First-principles data

crystal  space group  system  method  remark  result  lab value
ordered Ga₀.₂₅Al₀.₇₅N  Amm2, No. 38  under uniaxial strain of -1% in the [100] direction  GW (G0W0@HSE06)  -  theoretical band gap 4.91 eV  Ga0.25Al0.75N (alloy, wurtzite, P63mc): band gap 5.25 eV (film, 300 K, deep-UV photoluminescence)
In2Ga3SbAs4  R3m  -  SG4  -  energy of formation -0.13 eV/atom  -
Au₂AgZn  P4/mmm, No. 123  -  LDA  without LO-TO splitting  top optical phonon 187 cm-1  -
CsBa₂O₆At  R3̄, No. 148  -  PBEsol  -  volume 19.4 Å³/atom  -
chalcopyrite ZnGeSb₂  -  under biaxial strain of -3% in the (001) plane  PET-OMAD-S (machine-learned potential)  -  lowest optical phonon at the zone centre (negative if imaginary) 48.04 cm⁻¹  -
ZrTi₂AgN  P4/mmm, No. 123  -  HSE06  -  theoretical band gap 0.00 eV  -
In₃Al₂P₄N  Imm2, No. 44  -  PBEsol  -  hole mass (harmonic mean over directions) 0.219 m_e; shear modulus (Hill average) 39.00 GPa; Young's modulus (Hill average) 101.5 GPa; Poisson's ratio (Hill average) 0.301; Vickers hardness (empirical estimate) 5.888 GPa  -
ordered Mg₀.₅Cd₀.₂₅Zn₀.₂₅Se  R3m, No. 160  -  HSE06  -  theoretical smallest direct gap 2.305 eV  -
AgAu5S2F4  C2/m  -  r²SCAN  -  volume 17.0 Å³/atom  -
SnSiO4  P-421m  -  r²SCAN  without LO-TO splitting  top optical phonon 873 cm-1  -
Ti₂W₃C₂N₃  P3m1, No. 156  -  r²SCAN  -  energy of formation -0.72 eV/atom  -
Zn2SnTeSe3  Cm  -  r²SCAN  -  hole mass (harmonic mean over directions) 0.250 m_e; highest zone-centre vibration of the computed cell 229.5 cm⁻¹; energy of mixing from Zn2SnSe4 and Zn2SnTe4 in the P-42m structure 11.06 meV/atom  -
BiN₂F₅  Immm, No. 71  -  LDA  doubtful: it includes the strain energy of another functional's geometry  energy of formation -1.49 eV/atom  -
In₃PSb₂  P3m1, No. 156  -  PET-OMat-S+D3(BJ) (machine-learned potential)  without LO-TO splitting  top optical phonon 298 cm-1  -
Al2AsSb  P-4m2  +2.4% biaxial strain in the (001) plane  PET-OMAD-S (machine-learned potential)  -  volume 26.5 Å³/atom  -
Zr₂Ir₂BiSb  P4̄m2, No. 115  -  PBEsol  without LO-TO splitting  top optical phonon 226 cm-1  -
LaY2In  P4/mmm  -  HSE12s  -  elastic constant C13 31.11 GPa; elastic constant C33 48.01 GPa; elastic constant C44 41.39 GPa; Poisson's ratio (Hill average) 0.242; longitudinal speed of sound in a polycrystal 3.537 km/s; transverse speed of sound in a polycrystal 2.063 km/s  -
CsGaBr₃  C2/m, No. 12  -  PBEsol  -  lowest optical phonon at the zone centre (negative if imaginary) 28.14 cm⁻¹; mean electronic relative permittivity 3.116; long-wavelength refractive index (mean over directions) 1.765  -
Rb₂Ag₂ThS₄  C2/m, No. 12  constrained to the K₂Ag₂ThS₄ lattice  HSEsol  -  theoretical smallest direct gap 2.262 eV  -
M'-LuTaO4  P2/c  -  PBEsol  -  theoretical band gap 3.98 eV  -
ordered Ca₄NBiTe₀.₅Se₀.₅  Amm2, No. 38  -  r²SCAN  -  theoretical band gap 1.08 eV  -
AuAgCu₂  I4/mmm, No. 139  -  EAM (force field)  without LO-TO splitting  top optical phonon 208 cm-1  -
KCdCl₂Br  P4/mmm, No. 123  -  PBEsol  -  volume 28.9 Å³/atom  -
Ge₄Sn₂S₄TeSe  Cm, No. 8  under biaxial strain of -1% in the (001) plane  PBEsol  -  lattice constant a 20.88 Å; lattice constant b 3.904 Å; lattice constant c 6.852 Å; density 5.427 g/cm³; mean distance to the nearest neighbour 2.666 Å; shortest distance from Ge to its first shell of neighbours 2.585 Å  -
Mg₂Cd₂Hg₂TeS₅  C2, No. 5  under uniaxial strain of -3% in the [010] direction  MACE-MPA-0 (machine-learned potential)  -  lowest optical phonon at the zone centre (negative if imaginary) 14.51 cm⁻¹  -
AlNbO4  Cmmm  -  SCAN  -  theoretical smallest direct gap 2.056 eV  -
CoAl4  I4/mmm  +2.25% shear strain between [110] and [001]  HSE06  -  density of states within about 0.2 eV of the Fermi level 0.314 states/eV per atom  -
WC-type NbN  P6̄m2, No. 187  at 7.5 GPa  PET-OMAD-S (machine-learned potential)  -  bulk modulus 330 GPa  NbN (hexagonal epsilon, P63/mmc) at ambient pressure: bulk modulus 373 GPa (ceramic, 300 K, ultrasonic measurements)
ZrSnS₃Te  P3m1, No. 156  -  LDA  -  density of states within about 0.2 eV of the Fermi level 0.360 states/eV per atom  -
BaRhSi₃  Fmm2, No. 42  -  r²SCAN  -  volume 19.4 Å³/atom  -
Rb3TeO3F3  R3  on the lattice of Cs3TeO3F3  PBEsol  without LO-TO splitting  top optical phonon 722 cm-1  -
fluorite-type PtSn₂  Fm3̄m, No. 225  under biaxial strain of +1.2% in the (110) plane  OFR2  -  volume 22.6 Å³/atom  unstrained PtSn2 (Fm-3m): volume 22.25 Å³/atom (diffraction)